First-principles data

[DFT-r2SCAN] Bi(N3)3 in P-1, no. 2: formation energy per atom = 0.6 eV per atom
[DFT-r2SCAN] Ce2Co3Ga5(101) in Ibam, no. 72: E_surf = 1.1 J/m^2
[DFT-r2SCAN] η-MgZn2 in P6_3/mmc, no. 194: density = 5.36 g cm⁻³, decomposition energy ΔE_d (compound minus competing phases) = -21 meV per atom, cohesive energy (E_coh) = 1.72 eV per atom, DOS at E_F = 0.21 per eV per atom; vs lab value: MgZn2 (η', distorted Ni2In (B8_2) type, P21/m): density 4.34 g/cm³ (density from lattice constants, precipitate in Al-Zn-Mg alloy, electron diffraction)
[DFT-HSE06] ordered Cd0.8Zn0.2S in R3m, no. 160: formation energy per atom = -0.8 eV per atom
[DFT-r2SCAN] BaCrO4 in Pnma, no. 62: elastic shear modulus = 13 GPa, elastic modulus = 37 GPa
[DFT-r2SCAN] α-PbO2-type SnO2(110) in Pbcn, no. 60: IP = 7.5 eV; vs lab value: SnO2 (rutile, P42/mnm): ionisation energy 8.5 eV
[DFT-r2SCAN] Li2HfWO6 in R3, no. 146: bulk modulus B = 127 GPa
[DFT-r2SCAN] LaIrO5 in P-1, no. 2: elastic shear modulus = 31 GPa, elastic modulus = 81 GPa